a Pourbaix diagram (r2SCAN, with tabulated energies of ions and oxides) run on NiTeI [#131] finished: fraction of atoms, not counting oxygen and hydrogen, that pass into solution or the gas phase at pH 0 and a potential of 0 V = 67 %, volume of O-bearing solid corrosion products normalized to the volume of material consumed (pH 0, 0 V) = 0.0, Pourbaix decomposition energy at pH 0 and 0 V = 0.48 eV per atom